[MACE-MPA-0 (machine-learned potential)] Zr3W2 [No. 139], +0.8% strain applied along the [001] axis: strain energy Es = 0.386 meV per atom, stress along the uniaxial loading direction (positive for tension) = 0.830 GPa
[mBEEF] La2Ni4GeSb3 [No. 115]: average volume per atom = 18.9 Å³ per atom
[r²SCAN] V2Os [No. 164]: average volume per atom = 13.5 Å³ per atom
[r2SCAN+D3(BJ)] C7H8O2Te [No. 2], +1.5% strain applied along the [010] axis: computed band gap Eg = 2.22 eV
[PBEsol] NaRhSe2 [No. 166]: density ρ = 5.868 g cm⁻³, avg. NN distance rNN = 2.618 angstrom, unit-cell parameter a = 3.770 angstrom, c lattice constant = 19.57 angstrom, ⟨dNN⟩ (Na site, 6-fold coordination) = 2.985 angstrom
[AM05] Cr5Ir [No. 123], (001) biaxial strain, ε = +3%: density of electronic states g(E) within roughly 0.2 eV on either side of the Fermi level = 1.014 states/eV per atom
[HSE06] PtIrNiSi3 [No. 6] (remark: doubtful: it includes the strain energy of another functional's geometry): E_f = -0.66 eV per atom
[rMS-RPBEl] Hf3Co8Au [R3m]: computed band gap Eg = 0.00 eV
[PET-OMat-S (machine-learned potential)] Ta8In [No. 139]: lowest zone-centre optic mode frequency (negative when imaginary) = 62.06 1/cm
[SCAN] MgPbSSe [No. 187], (0001) biaxial strain, ε = +1.6%: average volume per atom = 23.8 Å³ per atom
[SCAN] CsHgSbCl6 [No. 149]: computed Eg (direct) = 2.917 eV
[r2SCAN+rVV10] Mo2Ta2S5Te3 [No. 156]: arithmetic mean of the Voigt and Reuss shear moduli = 30.63 GPa, VRH Young's modulus = 76.12 GPa, elastic stiffness c11 = 166.4 GPa, elastic stiffness c12 = 45.04 GPa, elastic stiffness c13 = 11.42 GPa, elastic stiffness c33 = 53.72 GPa
[rVV10] V2Se3 [No. 12], +1.6% strain applied along the [010] axis (remark: doubtful: the average over energy may be far from the value at the Fermi level itself, and can even change the other way): density of electronic states g(E) within roughly 0.2 eV on either side of the Fermi level = 0.486 states/eV per atom
[rVV10] C12H12Br4CuN2 [No. 2]: average volume per atom = 12.2 Å³ per atom [observed: volume 12.62 Å³/atom (120 K, diffraction)]
[PBEsol+DMFT] ordered Nb0.75Ta0.25Ru [No. 123]: maximum long-time d-shell magnetic moment in the paramagnetic phase = 0.132 μ_B, largest instantaneous d-shell magnetic moment = 1.736 μ_B, m*/m_band = 1.149
[HSE06] CaAl2SiO6 [No. 9]: E_f = -3.14 eV per atom [observed: CaAl2SiO6 (pyroxene, C2/c): formation enthalpy -3280.3 kJ/mol (298.15 K)]
[r²SCAN] AuCu [No. 221], same cell size and shape as PdCu: elastic stiffness c44 = 115.9 GPa, νH = 0.429
[r²SCAN] ZrTaW2C4 [No. 12], 3 GPa: unit-cell parameter a = 10.40 angstrom, b lattice parameter = 3.141 angstrom, c lattice constant = 5.502 angstrom, density ρ = 12.89 g cm⁻³, avg. NN distance rNN = 2.175 angstrom, min. Ta–1NN distance = 2.196 angstrom
[r²SCAN] Co2Pd3Ni [No. 12]: density of electronic states g(E) within roughly 0.2 eV on either side of the Fermi level = 0.867 states/eV per atom, spin polarization around the Fermi energy = -70.16 %, maximum site-projected spin moment = 2.137 μ_B
[HSE06] Nb5Pb [No. 65], (010) biaxial strain, ε = +0.5%: density of electronic states g(E) within roughly 0.2 eV on either side of the Fermi level = 0.635 states/eV per atom, strain energy Es = 0.781 meV per atom, mean in-plane stress σ∥ (positive = tensile) = 1.258 GPa
[HSE06] Ce2N2Cl5 [No. 65], 2 GPa: computed band gap Eg = 0.00 eV
[OFR2] NaMg4PAs2 [No. 123]: computed Eg (direct) = 1.196 eV
[WC] Mo2ZnO4 [No. 227], -1.5% strain applied along the [110] axis: density of electronic states g(E) within roughly 0.4 eV on either side of the Fermi level = 0.508 states/eV per atom
[MS1] Ti6AlGaN2 [No. 38] (remark: doubtful: it includes the strain energy of another functional's geometry): E_f = -1.06 eV per atom